{"compound": "La4Y2O9 (lanthanum yttrium oxide)", "space_group": "C2/m, no. 12", "system": "-0.75% biaxial strain in the (001) plane", "method": "r²SCAN", "distance from La to its farthest first-shell neighbor [Å]": 2.828, "out-of-plane strain ε⊥ for the (001) orientation [%]": 0.398}
{"compound": "BaAg2Pb", "space_group": "R-3m", "system": "-1% uniaxial strain along [0001]", "method": "PBEsol", "average volume per atom [A^3/atom]": 29}
{"compound": "Cd2SSe", "space_group": "P3m1", "method": "HSE06@PBE", "calculated Eg (direct) [eV]": 1.430}
{"compound": "Be2CuZnAl2", "space_group": "Pm", "method": "PBE", "length of lattice vector a [Å]": 5.701, "b-axis lattice constant [Å]": 4.914, "unit-cell parameter c [Å]": 6.452, "calculated density [g/cm3]": 4.067, "average nearest-neighbor distance ⟨dNN⟩ [Å]": 2.311, "β (conventional cell) [degrees]": 114.8}
{"compound": "KW3O9", "space_group": "P6mm", "system": "+0.8% uniaxial strain along [0001]", "method": "PBE", "average volume per atom [A^3/atom]": 14}
{"compound": "InGa5N6", "space_group": "P3m1", "system": "-1.5% biaxial strain in the (0001) plane", "method": "r²SCAN", "out-of-plane strain ε⊥ for the (0001) orientation [%]": 0.766}
{"compound": "PbGe3", "space_group": "Cmcm", "method": "PET-OMat-S (machine-learned potential)", "lowest zone-center optical phonon frequency (negative if imaginary) [1/cm]": 28.61}
{"compound": "MoSn2S6 (molybdenum tin sulfide)", "space_group": "C2/m, no. 12", "system": "-3.6% biaxial strain in the (001) plane", "method": "rev-vdW-DF2", "density of states within about 0.2 eV of the Fermi energy [states/eV per atom]": 0.415, "spin polarization near the Fermi level [%]": 31.27, "maximum local spin moment [μB]": 0.482, "strain energy [meV atom⁻¹]": 19.08, "mean in-plane stress (negative in compression) [GPa]": -4.207}
{"compound": "Ga2AlN3 (gallium aluminum nitride)", "space_group": "P3m1, no. 156", "system": "+1.6% biaxial strain in the (10-10) plane", "method": "PBEsol", "average volume per atom [A^3/atom]": 11}
{"compound": "ZrGe3O8", "space_group": "P2/c, no. 13", "system": "P2/c order with 25% unlike pairs", "method": "PBEsol", "formation energy per atom [eV/atom]": -2.1}
{"compound": "3C-SiC", "space_group": "F-43m", "system": "+3% uniaxial strain along [110], other dimensions held", "method": "PBE", "low-frequency dielectric constant": 11, "measured": "unstrained SiC (3C, F-43m): static permittivity 9.7 (298 K)"}
{"compound": "Cu2In2O5 (copper indium oxide)", "space_group": "P63/mmc, no. 194", "method": "PBE", "density of states within about 0.4 eV of the Fermi energy [states/eV per atom]": 0.514, "spin polarization near the Fermi level [%]": -61.26, "maximum local spin moment [μB]": 0.589}
{"compound": "BaAg2Se2 (barium silver selenide)", "space_group": "P-3m1, no. 164", "method": "PBEsol", "average volume per atom [A^3/atom]": 26}
{"compound": "zincblende FeN", "system": "+1.6% uniaxial strain along [110], other dimensions held", "method": "optB88-vdW", "density of states within about 0.2 eV of the Fermi energy [states/eV per atom]": 0.632, "average vF [10⁵ m/s]": 3.702, "strain energy [meV atom⁻¹]": 2.983, "axial stress under uniaxial loading (tensile positive) [GPa]": 6.199}
{"compound": "YPd2Sb2", "space_group": "P4/nmm", "method": "r²SCAN", "calculated density [g/cm3]": 8.201, "average nearest-neighbor distance ⟨dNN⟩ [Å]": 2.757, "length of lattice vector a [Å]": 4.434, "unit-cell parameter c [Å]": 11.23, "avg. NN distance at the Y site (18 neighbors) [Å]": 3.570}
{"compound": "ScIn3O6 (scandium indium oxide)", "space_group": "Cm, no. 8", "system": "on the lattice of ScGa3O6", "method": "PBEsol", "electron effective mass [m_e]": 0.25}
{"compound": "Hf2Ag intermetallic", "space_group": "I4/mmm, no. 139", "method": "PBEsol", "density of states within about 0.2 eV of the Fermi energy [states/eV per atom]": 0.418, "average vF [10⁵ m/s]": 4.717}
{"compound": "ordered HgSe0.5S0.5", "space_group": "P-4m2, no. 115", "system": "-3.6% biaxial strain in the (100) plane", "method": "Stillinger-Weber (force field)", "lowest zone-center optical phonon frequency (negative if imaginary) [1/cm]": 66.17}
{"compound": "Mn3Ga", "space_group": "Pm-3n", "method": "PBEsol", "remark": "not the ground state; doubtful", "density of states within about 0.2 eV of the Fermi energy [states/eV per atom]": 1.433}
{"compound": "AuAsS", "space_group": "Pnma, no. 62", "method": "MACE-MPA-0 (machine-learned potential)", "remark": "doubtful: it relaxed to a cell whose proportions differ from the given one's by over 8%", "formation energy per atom [eV/atom]": 0.0}
{"compound": "TiTaSi2 (titanium tantalum silicide)", "space_group": "Pm, no. 6", "system": "at 2.5 GPa", "method": "PBE", "density of states within about 0.4 eV of the Fermi energy [states/eV per atom]": 0.531}
{"compound": "La2ScAlO6 (lanthanum scandium aluminum oxide)", "space_group": "I4/m, no. 87", "system": "at 4 GPa", "method": "PBEsol", "average volume per atom [A^3/atom]": 12}
{"compound": "P", "space_group": "Cmce", "method": "PBE+D3(BJ)", "remark": "without LO-TO splitting", "highest phonon wavenumber at q = 0 (without LO–TO splitting) [1/cm]": 462, "measured": "highest zone-centre phonon 467 cm⁻¹ (orthorhombic A17 black phosphorus, Raman)"}
{"compound": "MgZnPI", "system": "2D slab", "method": "HSE06@PBE", "remark": "doubtful", "VBM depth below vacuum [eV]": 3.7}
{"compound": "ZnGeN2", "space_group": "R3m", "system": "at 15 GPa", "method": "vdW-DF-cx", "average volume per atom [A^3/atom]": 11, "measured": "ZnGeN2 (Pna21) at ambient pressure: volume 11.40 Å³/atom (diffraction)"}
{"compound": "PbLaNi2S6 (lead lanthanum nickel sulfide)", "space_group": "Fm-3m, no. 225", "method": "PBE", "average volume per atom [A^3/atom]": 19}
{"compound": "SnSi2Ge3", "space_group": "P3m1, no. 156", "system": "+1.6% uniaxial strain along [1-100]", "method": "PBEsol", "length of lattice vector a [Å]": 4.098, "unit-cell parameter c [Å]": 9.959, "calculated density [g/cm3]": 4.551, "average nearest-neighbor distance ⟨dNN⟩ [Å]": 2.456, "shortest Ge nearest-neighbour distance [Å]": 2.393, "distance from Ge to its farthest first-shell neighbor [Å]": 2.566}
{"compound": "PbGeSe3", "space_group": "P3m1, no. 156", "method": "rVV10", "remark": "without LO-TO splitting", "highest phonon wavenumber at q = 0 (without LO–TO splitting) [1/cm]": 197}
{"compound": "TiMo intermetallic", "space_group": "Cmmm, no. 65", "system": "+2.25% shear strain between [100] and [010]", "method": "WC", "density of states within about 0.2 eV of the Fermi energy [states/eV per atom]": 1.143, "average vF [10⁵ m/s]": 4.631}
{"compound": "RhCo3", "space_group": "R-3m", "method": "PBEsol", "average volume per atom [A^3/atom]": 11}
{"compound": "BiSbSeTe2", "system": "2D slab", "method": "HSE06", "calculated Eg (direct) [eV]": 1.496}
{"compound": "ordered Hf0.5Zr0.5O2", "space_group": "P-4m2, no. 115", "system": "+1.6% uniaxial strain along [110], other dimensions held", "method": "PBE", "electron effective mass [m_e]": 0.87}